First-principles data

compound & space group & system & functional & result & lab value \\
\hline
Zr$_{2}$WMoS$_{8}$ & Pm, No. 6 & Ta at the Zr position (TaZr) (site 2 of 2), 1 in 8 & rVV10 & electronic DOS in a window of about ±0.4 eV centered on the Fermi energy 0.585 states/eV per atom & - \\
Ti2TaNbAl10Hg2 & Pmm2 & close pair & GGA-PBEsol & electronic DOS in a window of about ±0.4 eV centered on the Fermi energy 0.504 states/eV per atom; pair interaction energy E$_{int}$ (negative values indicate attraction) -0.714 eV & - \\
Ir$_{2}$AuZn$_{3}$ & Cmmm, No. 65 & neutral Zn antisite on the Ir site (ZnIr), 24-atom cell & r2SCAN+SOC & electronic DOS in a window of about ±0.4 eV centered on the Fermi energy 0.267 states/eV per atom & - \\
MgSc2Au4Al & R-3m & - & BEEF-vdW & electronic DOS in a window of about ±0.4 eV centered on the Fermi energy 0.474 states/eV per atom & - \\
V$_{2}$AlN & R$\bar{3}$m, No. 166 & - & r²SCAN & electronic DOS in a window of about ±0.4 eV centered on the Fermi energy 0.913 states/eV per atom & - \\
BaSrPdAl & R3m, No. 160 & - & HSE & electronic DOS in a window of about ±0.4 eV centered on the Fermi energy 0.757 states/eV per atom & - \\
ordered Hf$_{0.25}$Ti$_{0.75}$N & I4/mmm, No. 139 & neutral Ti antisite on the Hf site (TiHf), 32-atom cell & GGA-PBEsol & electronic DOS in a window of about ±0.4 eV centered on the Fermi energy 0.421 states/eV per atom & - \\
CoNi$_{3}$Cu$_{2}$Al$_{6}$ & Amm2, No. 38 & Ga at the Al position (GaAl) (next to 6 Al, 2 Cu and 6 Ni), 1 in 12 & HSE & electronic DOS in a window of about ±0.4 eV centered on the Fermi energy 0.253 states/eV per atom & - \\
B2 PdAl & Pm$\bar{3}$m, No. 221 & Si at the Pd position (SiPd), 1 in 16 & HSE & electronic DOS in a window of about ±0.4 eV centered on the Fermi energy 0.240 states/eV per atom & - \\
GeSbTe3 & - & S substituting for Te (next to 1 Ge and 2 Sb) in a sheet, 16.7% S & HISS & electronic DOS in a window of about ±0.4 eV centered on the Fermi energy 0.343 states/eV per atom & - \\
TiIrNi$_{2}$Ge$_{2}$ & P4mm, No. 99 & - & r²SCAN & electronic DOS in a window of about ±0.4 eV centered on the Fermi energy 0.901 states/eV per atom & - \\
TiNbRu$_{6}$ & P4/mmm, No. 123 & neutral Ti antisite on the Ru site (TiRu) (next to 8 Ru and 4 Ti), 32-atom cell & HSE & electronic DOS in a window of about ±0.4 eV centered on the Fermi energy 0.863 states/eV per atom & - \\
Ir$_{3}$CuAl$_{4}$ & P4/mmm, No. 123 & neutral Ir monovacancy (VIr) (site 1 of 2), 32-atom cell & SOGGA & electronic DOS in a window of about ±0.4 eV centered on the Fermi energy 0.245 states/eV per atom & - \\
TiS$_{2}$ & P$\bar{3}$m1, No. 164 & Mg at the Ti position (MgTi), 1 in 9 & r2SCAN+D3(BJ) & electronic DOS in a window of about ±0.4 eV centered on the Fermi energy 0.276 states/eV per atom & - \\
Ti$_{3}$Ru$_{2}$NiGa$_{2}$Al & Amm2, No. 38 & - & GGA-PBEsol & electronic DOS in a window of about ±0.4 eV centered on the Fermi energy 0.653 states/eV per atom & - \\
tetragonal Al4GaInY2 & P4/mmm, No. 123 & - & HSE & electronic DOS in a window of about ±0.4 eV centered on the Fermi energy 0.292 states/eV per atom; energy of mixing ΔE$_{mix}$ (reference states: YGaAl$_{2}$ and YInAl$_{2}$, both in space group P4/mmm) 1.068 meV/atom & - \\
ScZrIr$_{2}$ & P4/mmm, No. 123 & - & GGA-PBEsol & electronic DOS in a window of about ±0.4 eV centered on the Fermi energy 0.610 states/eV per atom & - \\
TaMo$_{4}$S$_{10}$ & Cm, No. 8 & neutral S monovacancy (VS) (site 6 of 10), 30-atom cell & HSE06+D3(BJ) & electronic DOS in a window of about ±0.4 eV centered on the Fermi energy 0.185 states/eV per atom & - \\
InAl2C & P63/mmc & Zn substituting for In, 1 in 8 & SOGGA & electronic DOS in a window of about ±0.4 eV centered on the Fermi energy 0.192 states/eV per atom & - \\
MgRhZn & I4mm, No. 107 & Li at the Mg position (LiMg), 1 in 9 & r2SCAN+SOC & electronic DOS in a window of about ±0.4 eV centered on the Fermi energy 0.269 states/eV per atom & - \\
Ti2CrCo & Fm-3m & - & OFR2 & electronic DOS in a window of about ±0.4 eV centered on the Fermi energy 0.989 states/eV per atom; degree of spin polarisation around E$_{F}$ -55.38 %; highest spin moment of any atom 1.028 Bohr magnetons & - \\
Sr$_{3}$NbAl$_{2}$O$_{9}$ & P$\bar{3}$m1, No. 164 & La at the Sr position (LaSr) (site 2 of 2), 11.1% La & HSE & electronic DOS in a window of about ±0.4 eV centered on the Fermi energy 0.262 states/eV per atom & - \\
CaLa$_{2}$Ag$_{6}$ & P6/mmm, No. 191 & - & HSE & electronic DOS in a window of about ±0.4 eV centered on the Fermi energy 0.570 states/eV per atom & - \\
NiAuSn$_{4}$ & P4/mmm, No. 123 & - & GGA-PBEsol & electronic DOS in a window of about ±0.4 eV centered on the Fermi energy 0.456 states/eV per atom; isotropic shear modulus μ (Hill approximation) 15.68 GPa; isotropic Young's modulus in the Voigt–Reuss–Hill (VRH) scheme 44.35 GPa; stiffness matrix element C11 116.5 GPa; stiffness matrix element C12 77.80 GPa; stiffness matrix element C13 62.67 GPa & - \\
Zr$_{5}$AgSn$_{3}$ & P6$_{3}$/mcm, No. 193 & Ga at the Sn position (GaSn), 8.33% Ga & r2SCAN+SOC & electronic DOS in a window of about ±0.4 eV centered on the Fermi energy 0.661 states/eV per atom & - \\
Co$_{6}$Pd & R$\bar{3}$m, No. 166 & Ir at the Co position (IrCo) (site 1 of 3), 4.17% Ir & GGA-PBEsol & electronic DOS in a window of about ±0.4 eV centered on the Fermi energy 1.112 states/eV per atom; degree of spin polarisation around E$_{F}$ -56.33 %; cell spin magnetic moment 40.12 Bohr magnetons; highest spin moment of any atom 1.877 Bohr magnetons & - \\
Hf$_{2}$IrAl$_{8}$ & P4/mmm, No. 123 & neutral C interstitial defect (C$_{i}$), 33-atom cell & DFT-LDA & electronic DOS in a window of about ±0.4 eV centered on the Fermi energy 0.374 states/eV per atom & - \\
Sr$_{2}$FeO$_{3}$Cl & P4/nmm, No. 129 & - & GGA-PBEsol & electronic DOS in a window of about ±0.4 eV centered on the Fermi energy 0.381 states/eV per atom; degree of spin polarisation around E$_{F}$ -74.19 %; highest spin moment of any atom 3.495 Bohr magnetons & ordered moment = 3.93 μB (for Fe, at 4 K, by neutron diffraction, on a powder) \\
Ti$_{2}$W$_{2}$N$_{3}$ & I4/mmm, No. 139 & C at the N position (CN) (next to 4 Ti and 2 W), 1 in 15 & optPBE-vdW & electronic DOS in a window of about ±0.4 eV centered on the Fermi energy 0.375 states/eV per atom & - \\
Ti2VMo2 & R-3m & Nb substituting for Ti, 1 in 14 & HSE & electronic DOS in a window of about ±0.4 eV centered on the Fermi energy 0.859 states/eV per atom & - \\
VMo$_{2}$CrN$_{4}$ & P$\bar{6}$m2, No. 187 & - & GGA-PBEsol & electronic DOS in a window of about ±0.4 eV centered on the Fermi energy 0.475 states/eV per atom & - \\
ThZn4 & I4/mmm & Al substituting for Zn (4-fold site), 1 in 20 & GGA-PBEsol & electronic DOS in a window of about ±0.4 eV centered on the Fermi energy 0.532 states/eV per atom & - \\